Computed values

With r2SCAN+rVV10, we obtain for Rb4NaIn2TaSe8 (P4_2/nmc) a ρ_calc of 4.84 g cm⁻³, an energy above the convex hull of competing phases of 22 meV atom⁻¹ and a cohesive energy of 3.67 eV/atom.
With r²SCAN, we obtain for AcRu2Ge2 (Fddd) a magnetic moment per atom of 0.00 μB per atom.
Calculations on NiRhPt2 (P4/mmm) with r²SCAN yield a magnetic moment per atom of 0.69 μB per atom.
With r²SCAN, we obtain for the (130) surface of TaBe (Cmcm) a surface formation energy of 3.01 J m-2.
With r2SCAN+rVV10, we obtain for Li4CdGe2Te2Se5 (Cc) a ρ_calc of 4.30 g cm⁻³, an energy above the convex hull of competing phases of 18 meV atom⁻¹ and a cohesive energy of 3.25 eV/atom.
Measurements on NaF (Fm-3m) find a volume of 12.44 Å³/atom (303 K, diffraction). With r²SCAN, we obtain for villiaumite (sodium fluoride) a volume per atom of 12.1 Å³/atom.
Calculations on interstitial H in Cu2ZnSiSe4 (P-421m) with r2SCAN, against HSE06's band edges yield a donor level below the CBM of 0.88 eV, an acceptor ionization energy ΔE_A from the valence band edge of 0.76 eV, an ionisation energy of the defect's deepest level with respect to the closer band edge of 0.76 eV and a defect formation energy of interstitial hydrogen in the +1 charge state for E_F at the top of the valence band of 0.96 eV.
With PBEsol, we obtain for Zr2Al5Ge (Cmmm) an average formation energy E_f for a vacancy set of 1.97 eV.
With r2SCAN+rVV10, we obtain for As2Te3 (arsenic(III) telluride) (P-31c) an energy barrier for interlayer sliding of 0.67 meV/Å².
With RPBE, we obtain for Sm3Co2Ge3(0 1 0) surface (Cmcm) a RPBE ΔE_ads(*H) of -0.50 eV, a RPBE ΔE_ads(*S) of -2.30 eV and a ΔE_H* − ΔE_S* (RPBE) of 1.80 eV.
Calculations on Rb2ZnSiH6(10-13) surface (P6_3mc) with r²SCAN (remark: perhaps lowered by a distortion) yield a surface formation energy of 0.15 J m-2.
Calculations on BeAlPTe (R3m) with G0W0 from r2SCAN (with r2SCAN's spin-orbit coupling added) yield a calculated E_g^dir (G0W0+SOC) of 3.31 eV and a calculated E_g,dir − E_g (G0W0+SOC) of 0.78 eV.
With r2SCAN+rVV10, we obtain for CsTi3SnBi4 (P6/mmm) (remark: the magnetic order is undecided) a magnetic moment per atom of 0.20 μB per atom.
When BaMgGe (P4/nmm) is measured, the volume is 28.42 Å³/atom (diffraction). Calculations on BaMgGe (P4/nmm) with r²SCAN yield a volume per atom of 28.8 Å³/atom.
Calculations on ZnAl2Te4 (zinc aluminum telluride) (I-42m) with r²SCAN yield a magnetic moment per atom of 0.00 μB per atom.
Calculations on Os2TaAl (Fm-3m) with r2SCAN+rVV10 yield a volume per atom of 14.7 Å³/atom.
With r²SCAN, we obtain for ZrSi2-type hafnium digermanide(0 2 1) surface (remark: on (021), next to Ge and Hf) a kinetic barrier to dissociation of surface-bound H2 with the r2SCAN meta-GGA of 0.41 eV, a r2SCAN activation energy for H2 dissociation from the gas phase of 0.32 eV, an adsorption energy ΔE_ads of H2 dissociated into neighboring fragments, calculated with r2SCAN of -0.12 eV and a r2SCAN saddle-point energy for H2 dissociation of 0.32 eV.
Calculations on Mg2HgZnTe4 (I-42m) with r2SCAN+rVV10 yield a formation enthalpy of -0.68 eV/atom.
With r²SCAN, we obtain for Ti3AlC4 (Pm-3m) a ρ_calc of 4.52 g cm⁻³, an energy above the convex hull of competing phases of 233 meV atom⁻¹, a cohesive energy of 6.56 eV/atom and a density of states at the Fermi energy of 0.35 per eV per atom.
Calculations on Hf8N (P2/m) with r²SCAN yield a formation enthalpy of -0.46 eV/atom.
With the study of doping limits (r2SCAN, against HSE06's band edges), we obtain for Na2MoO4 (Fd-3m) a VBM-referenced Fermi energy at the hole-doping limit of 1.34 eV.
With r2SCAN+rVV10, we obtain for GdBi15Te15Se16S (P1) a ρ_calc of 7.24 g cm⁻³.
Calculations on Li4SrSb2 (R-3m) with HSE06+D3 yield a magnetic moment per atom of 0.00 μB per atom.
With r²SCAN, we obtain for HfMoC2 (P6_3/mmc) a calculated electronic band gap of 0.00 eV.
Calculations on CsRu4GaAl2Ge (P4/nmm) with r2SCAN+rVV10 yield a ρ_calc of 7.59 g cm⁻³, an energy above the convex hull of competing phases of 112 meV atom⁻¹, a cohesive energy of 5.04 eV/atom and a density of states at the Fermi energy of 0.73 per eV per atom.
With r2SCAN+rVV10, we obtain for NiAl2Te4 (R-3m) a formation enthalpy of -0.39 eV/atom.
Calculations on Ga16Al15Ge2As31 (R3m) with r2SCANh yield a calculated electronic band gap of 0.41 eV.
Calculations on RbHf9N10 (P-6m2) with r²SCAN yield a shear modulus μ of 134 GPa and a modulus of elasticity of 333 GPa.
Calculations on MgPt(1 1 0) surface (P4/mmm) with r²SCAN yield an E_vac − E_F of 4.09 eV.
With r²SCAN, we obtain for Sc2Ti6TaN9 (P-31m) a formation enthalpy of -1.91 eV/atom.
Calculations on FeNi7N (Pmma) with r²SCAN yield a formation enthalpy of 0.00 eV/atom.
With a hydrogen-like model (on r2SCAN+rVV10's band mass), we obtain for Sc_Hf in Hf3SnO7 (Pca2_1) (remark: a hydrogen-like estimate) a dopant acceptor ionisation energy from the valence-band edge of 0.06 eV and an ionisation energy of the defect's deepest level with respect to the closer band edge of 0.06 eV.